Calculated properties

| crystal | space group | case | method | remark | result | lab value |
|---|---|---|---|---|---|---|
| spinel MgRh2O4 | Fd-3m | - | DFT-HSE06 | - | calculated direct band gap 3.12 eV | - |
| hexagonal Li2O2 | P63/mmc | - | DFT-r2SCAN | - | crystal density 2.39 g/cm3; energy above the convex hull of competing phases -34 meV per atom; cohesive energy of the solid 3.74 eV per atom | density = 2.31 g/cm³ (hexagonal, 298 K) |
| Sc2Si4O11 | C2/c | - | DFT-HSE06 | - | calculated direct band gap 6.78 eV | - |
| LuCuZnTe3 | R3m | (0001) surface | r²SCAN+rVV10 | may be polar | surface energy per unit area 0.58 J/m2 | - |
| (01-12) TaC surface | R-3m | - | DFT-r2SCAN | - | surface energy per unit area 2.33 J/m2 | TaC (phase not stated): mean surface energy = 1.29 J/m² (1373 K) |
| Cu3Si | Pmmn | - | DFT-r2SCAN | - | shear modulus 66.2 GPa; Young's modulus 175 GPa | - |
| NbTi4CN4 | R3m | - | DFT-r2SCAN | - | shear modulus 193 GPa; Young's modulus 475 GPa | - |
| scheelite-type CrYO4 | - | - | LAK | - | crystal density 4.71 g/cm3 | - |
| GaCsBr4 | Pna21 | - | DFT-r2SCAN | - | calculated direct band gap 4.12 eV | - |
| VO2 | Pbca | - | r²SCAN+U | - | bulk modulus K 215 GPa | VO2 (monoclinic M1, P21/c): bulk modulus = 213 GPa (300 K, high-pressure powder XRD) |
| ZnW2Nb2Ti2 | I4/mmm | spin-orbit: if heavy | Eliashberg theory (on r²SCAN's linear response, with PBEsol's spin-orbit correction) | - | intrinsic coherence length ξ_0 (r²SCAN, SOC-corrected where applicable) 202 nm; superconducting gap variation across the Fermi surface (r2SCAN, SOC-corrected where applicable) 58 %; product λ⟨ω²⟩ of EPC constant and mean square phonon frequency in r2SCAN, with any SOC correction 227 meV² | - |
| Ga3FeN4 | Pmm2 | - | DFT-r2SCAN | - | formation energy from the elements -0.46 eV per atom | - |
| BaDyAgTe3 | Cmcm | - | r²SCAN+rVV10 | - | bulk modulus K 41 GPa | - |
| As2S3 | P-3m1 | temperature: 600, bands: hse06, doping: 21 | r²SCAN's bands fitted to HSE06's (with spin-orbit coupling) | - | band gap E_g used in the calculation (HSE06 including spin–orbit interaction, overlap counted as negative) 1.28 eV | - |
| MnBi4S7 | P-3m1 | - | r²SCAN+rVV10 | - | crystal density 6.26 g/cm3; energy above the convex hull of competing phases 45 meV per atom; cohesive energy of the solid 3.45 eV per atom | - |
| rock-salt LuTe | Fm-3m | (100) surface | DFT-r2SCAN | - | E_vac − E_F 3.31 eV | - |
| MgIrIn | P42/mmc | - | DFT-r2SCAN | - | net magnetization 0.00 μ_B/atom | - |
| TiBiYO5 | Pnma | - | HSE06+D3 | - | volume 13.7 Å³ per atom | - |
| Bi2Y2Te | P4/nmm | spin-orbit: if heavy | the bands' velocities (r²SCAN, with PBEsol's spin-orbit correction) | - | r²SCAN intraband plasma frequency with spin-orbit coupling correction, if any 3.35 eV | - |
| wurtzite GaN | P63mc | - | r²SCAN with independent particles and HSE06's gap, at 589 nm | - | double refraction at 589 nm (if that is longer than the direct-gap wavelength) 0.028; n at 589 nm (for ħω < direct E_g) 2.29 | - |
| AlMoF6 | R32 | - | r²SCAN+U+rVV10 | - | formation energy from the elements -3.33 eV per atom | - |
| Sn2KCsSb2 | P3m1 | temperature: 300, bands: hse06, carriers: electrons, doping: 19 | perturbation theory (r²SCAN) | - | electronic relative permittivity ε_el provided to AMSET 9.9 | - |
| NbTaO2I4 | P1 | - | r²SCAN+rVV10 | - | crystal density 6.27 g/cm3; energy above the convex hull of competing phases 32 meV per atom; cohesive energy of the solid 4.80 eV per atom | - |
| rock-salt PbSe | Fm-3m | - | r²SCAN+rVV10 | - | bulk modulus K 54 GPa | bulk modulus = 47.7 GPa (cubic, from elastic constants) |